Calculated properties

## ordered GeS0.2Se0.4Te0.4 (R3m, no. 160)
HISS results
remark: doubtful: it relaxed to a cell whose proportions differ from the given one's by over 8%
volume: 24.8 Å³ per atom

## GaCd2NaSeS3 (Cm, no. 8)
HSE results
computed band gap: 2.55 eV

## InRhPtSc (F-43m, no. 216)
GGA-PBEsol results
energy of formation: -0.85 eV per atom

## AlNiCuMg (F-43m, no. 216)
GGA-PBEsol results
energy of formation: -0.29 eV per atom

## VWCN (P3m1), +1.6% uniaxial strain along [11-20]
r²SCAN results
mean transverse strain: -0.325 %

## HgGa2Se2 (R-3m)
PET-OMat-S (machine-learned potential) results
remark: doubtful: it relaxed to a cell whose proportions differ from the given one's by over 8%
bulk modulus: 11 GPa

## Zn2Sn3SeSTe3 (Cm, no. 8), fixed Pb3Zn2SeSTe3 cell
GGA-PBEsol results
remark: doubtful
mean electronic relative permittivity: 14.37
long-wavelength refractive index (mean over directions): 3.791

## Sc3LaN4 (P4/mmm, no. 123)
HSE results
remark: doubtful: it includes the strain energy of another functional's geometry
energy of formation: -1.71 eV per atom

## ZrNbAs (I4/mmm), +1.6% biaxial strain in the (001) plane
GGA-PBEsol results
density of states within about 0.2 eV of the Fermi level: 0.525 states/eV per atom
energy relative to the unstrained cell: 8.503 meV/atom
mean in-plane stress, positive in tension: 4.687 GPa

## TiPdSn (P63/mmc)
MACE-MPA-0 (machine-learned potential) results
volume: 17.5 Å³ per atom

## delafossite InCuO2, ε_[11-20] = -0.75%, uniaxial
r²SCAN results
volume: 13.6 Å³ per atom
experiment: unstrained InCuO2 (R-3m): volume = 13.60 Å³/atom (diffraction)

## ordered Ge0.75Si0.25C (Pm, no. 6)
optB88-vdW results
volume: 12.8 Å³ per atom